PBE gives Ru3WTi2 [No. 123] a formation energy per atom of -0.40 eV atom⁻¹.
PBEsol predicts that alpha-Ta2C (at a pressure of 9 GPa) has a ρ(300 K) of 13.3 micro-ohm cm. Experimentally, Ta2C (P-3m1) at ambient pressure has a resistivity of 49 μΩ cm (293 K).
PET-OMAD-S (machine-learned potential) predicts that Al5VTaTi [No. 123] (remark: without LO-TO splitting) has a highest Γ-point phonon frequency of 344 1/cm.
r2SCAN gives MoRu2Al [Fm-3m] a volume per atom of 14.1 Å³/atom.
LAK predicts that ordered Sn0.5Si0.5O2 [No. 82] has a calculated minimum vertical band gap of 4.165 eV.
MS2 predicts that NaCl-type SrSe (+0.75% uniaxial strain parallel to [001]) (remark: doubtful) has a conduction-band effective mass of 0.40 mₑ.
LDA gives hcp Mg a lowest zone-centre optic mode frequency (negative when imaginary) of 129.5 1/cm.
PW91 gives body-centered cubic Ta a volume per atom of 18.2 Å³/atom. As measured, Ta (Im-3m) has a volume of 18.01 Å³/atom (diffraction).